Computed values

r2SCAN meta-GGA predicts that TaW2Mo (Pmma) has a ΔH_f of -0.12 eV atom⁻¹.

r2SCAN+U predicts that the (0001) surface of ilmenite-type ZnTiO3 (R-3) (on: cation) has an energy of adsorption of H2O at a metal or metalloid ion site of -0.78 eV, an energy of adsorption of NH3 at a metal or metalloid ion site of -0.87 eV and a relative energy of adsorption ΔE_ad(H2O) − ΔE_ad(NH3) at a surface metal or metalloid ion of 0.09 eV.

r2SCAN meta-GGA gives Mg4Ru3Pt9 (Pm-3m) a theoretical density of 14.88 g/cm³, a formation energy ΔE_cp relative to the most competing phases of 124 meV/atom, an E_coh of 5.24 eV atom⁻¹ and a density of states at the Fermi energy of 0.51 per eV per atom.

a search for surface states (r2SCAN+rVV10) gives BaPbS2 (C2/c) a calculated intrusion of empty surface bands into the bulk gap of 0.02 eV, a calculated band gap narrowing due to occupied surface states of 0.02 eV and a calculated energy range of the band gap covered by surface states of 0.03 eV.

r2SCAN+rVV10 predicts that Sr3CaBi12 (Pm) has an elastic shear modulus of 17 GPa and an E of 43 GPa.

r2SCANh gives Ca7MgZn8O16 (P1) a calculated energy gap of 3.36 eV.

r2SCAN meta-GGA gives the Li3LaN2(110) surface (Ia-3) a surface formation energy of 0.86 J/m2.

HSE06 hybrid DFT predicts that Na2PaBr6 (Pnnm) has a calculated energy gap of 3.39 eV.

r2SCAN meta-GGA gives Pt2In3 (P3m1) a theoretical density of 12.08 g/cm³, a formation energy ΔE_cp relative to the most competing phases of 42 meV/atom, an E_coh of 4.28 eV atom⁻¹ and a density of states at the Fermi energy of 0.30 per eV per atom.

HSE06 hybrid DFT predicts that Cr8PaSn7GeAs7O48 (Cmm2) has a ΔH_f of -1.78 eV atom⁻¹.

DFT (PBEsol) predicts that NaScTe (I4/mmm) (remark: the magnetic order is undecided) has a total magnetic moment per atom of 0.00 Bohr magnetons per atom.

r2SCAN meta-GGA predicts that the Fe3CrN4(101) surface (P-4m2) has a surface formation energy of 1.62 J/m2.

r2SCAN meta-GGA predicts that LiAgSe (F-43m) has a total magnetic moment per atom of 0.00 Bohr magnetons per atom.

r2SCAN meta-GGA gives interstitial B in L12 Pd3Au (Pm-3m) a M_tot(host cell + one B atom) − M_tot(host cell) of -3.19 μB.

a Pourbaix diagram (r2SCAN, with tabulated energies of ions and oxides) predicts that monoclinic barium orthotitanate (pH: 7) has an aqueous decomposition free energy ΔG_pbx at 1.23 V and pH 7 of 0.40 eV atom⁻¹, a fraction of non-O, non-H atoms dissolved or released as gas at pH 7 and 1.23 V of 67 % and a PBR based on oxygen-containing solid products (pH 7, 1.23 V) of 0.3.

r2SCAN+U predicts that Mg12Ni23VO36 (Cm) has an elastic shear modulus of 117 GPa and an E of 292 GPa.

r2SCAN+rVV10 predicts that the (10-10) surface of GeSi (P-6m2) (remark: may be polar) has a surface formation energy of 1.26 J/m2.

r2SCAN meta-GGA predicts that the (131) surface of Ba2Sr2Ca2H7Cl4F (Pccm) has a surface formation energy of 0.40 J/m2.

r2SCAN meta-GGA gives PdGe2 (Fm-3m) a total magnetic moment per atom of 0.00 Bohr magnetons per atom.

r2SCAN+U, at the ground state's structure gives K3GdSc2O6 (C2/m) a predicted Ce³⁺ 5d level position below the host CBM of 0.35 eV.

r2SCAN meta-GGA gives Li2CoN (P-3m1) an average volume per atom of 10.8 Å3/atom.

r2SCAN meta-GGA predicts that LaAsN2 (P2_1/c) has an elastic shear modulus of 42 GPa and an E of 110 GPa.

PBEsol, at the ground state's structure predicts that La3Si6N11 (P4bm) has a predicted Ce³⁺ 5d level position below the host CBM of 0.62 eV.

HSE06 hybrid DFT predicts that Ba8Bi4Rh3IrO20 (P1) has a calculated E_g^dir of 1.24 eV and a calculated band gap with SOC of 0.83 eV.